Simulation summary

* potassium dithionate (No. 150): DFT-HSE06 optical permittivity ε_opt 2.15, RI 1.47, optical anisotropy Δn 0.059, sub-gap reflectivity R 0.036, electronic part of the polarisability (α_el) 11.5 Å³ per formula unit [observed: refractive index = 1.455 (trigonal)]
* yttrium scandium vanadium oxide (YScV2O8) (No. 119): DFT-HSE06 optical permittivity ε_opt 4.04, RI 2.01, optical anisotropy Δn 0.187, sub-gap reflectivity R 0.113, electronic part of the polarisability (α_el) 18.1 Å³ per formula unit
* jimboite (manganese orthoborate): PBEsol+U optical permittivity ε_opt 3.66, ionic dielectric constant 7.05, RI 1.91, optical anisotropy Δn 0.034, sub-gap reflectivity R 0.098, electronic part of the polarisability (α_el) 12.9 Å³ per formula unit [observed: refractive index = 1.794 (at 589 nm, middle principal value)]
* KSb2(PO4)(SO4)2 (P-1): DFT-HSE06 optical permittivity ε_opt 2.93, RI 1.71, optical anisotropy Δn 0.119, sub-gap reflectivity R 0.069, electronic part of the polarisability (α_el) 24.0 Å³ per formula unit
* La2HfN2Te2 (No. 139): DFT-HSE06 optical permittivity ε_opt 9.29, RI 3.05, optical anisotropy Δn 0.059, sub-gap reflectivity R 0.256, electronic part of the polarisability (α_el) 28.1 Å³ per formula unit
* magnesium mercury oxide (Mg3HgO4) (No. 31): DFT-HSE06 optical permittivity ε_opt 3.52, RI 1.88, optical anisotropy Δn 0.057, sub-gap reflectivity R 0.093, electronic part of the polarisability (α_el) 11.4 Å³ per formula unit
* knorringite (Mg3Cr2Si3O12): r2SCAN+U and HSE06 optical permittivity ε_opt 3.32, ionic dielectric constant 10.3, RI 1.82, optical anisotropy Δn 0.000, sub-gap reflectivity R 0.085, electronic part of the polarisability (α_el) 20.4 Å³ per formula unit
* mullite-type Bi2Ga4O9: DFT-HSE06 optical permittivity ε_opt 4.09, RI 2.02, optical anisotropy Δn 0.062, sub-gap reflectivity R 0.114, electronic part of the polarisability (α_el) 23.7 Å³ per formula unit [observed: refractive index = 2.172 (at 580 nm, greatest principal value, prism method)]
* CuGa2O(SeO3)3 (No. 53): r2SCAN and HSE06 (remark: has imaginary modes) optical permittivity ε_opt 3.41, ionic dielectric constant 6.87, RI 1.85, optical anisotropy Δn 0.120, sub-gap reflectivity R 0.088, electronic part of the polarisability (α_el) 22.5 Å³ per formula unit
* thallium lead chloride (Tl3PbCl5) (No. 76): DFT-HSE06 optical permittivity ε_opt 4.45, RI 2.11, optical anisotropy Δn 0.017, sub-gap reflectivity R 0.127, electronic part of the polarisability (α_el) 32.8 Å³ per formula unit
* platinum tin sulfide (PtSn3S8) (No. 166): r2SCAN and r2SCAN+rVV10 optical permittivity ε_opt 7.09, ionic dielectric constant 4.96, RI 2.66, optical anisotropy Δn 0.680, sub-gap reflectivity R 0.206, electronic part of the polarisability (α_el) 43.2 Å³ per formula unit
* La3WO6(BO3) (No. 173): DFT-r2SCAN optical permittivity ε_opt 4.21, ionic dielectric constant 14.2, RI 2.05, optical anisotropy Δn 0.023, sub-gap reflectivity R 0.119, electronic part of the polarisability (α_el) 23.4 Å³ per formula unit
* Eu4OCl6 (P63mc): DFT-HSE06 optical permittivity ε_opt 3.37, RI 1.84, optical anisotropy Δn 0.019, sub-gap reflectivity R 0.087, electronic part of the polarisability (α_el) 28.1 Å³ per formula unit
* lanthanum(III) tungstate (No. 15): DFT-r2SCAN optical permittivity ε_opt 3.73, ionic dielectric constant 7.24, RI 1.93, optical anisotropy Δn 0.048, sub-gap reflectivity R 0.101, electronic part of the polarisability (α_el) 29.4 Å³ per formula unit
* CuSb6O8(SO4)2 (No. 2): r2SCAN+rVV10 and HSE06 optical permittivity ε_opt 3.89, RI 1.97, optical anisotropy Δn 0.091, sub-gap reflectivity R 0.107, electronic part of the polarisability (α_el) 42.5 Å³ per formula unit, maximum polar-mode LO frequency ω_LO 1209 cm⁻¹
* Ruddlesden-Popper Ba4Zr3S10 (No. 139): r2SCAN and r2SCAN+rVV10 optical permittivity ε_opt 7.40, ionic dielectric constant 54.8, RI 2.72, optical anisotropy Δn 0.105, sub-gap reflectivity R 0.214, electronic part of the polarisability (α_el) 72.4 Å³ per formula unit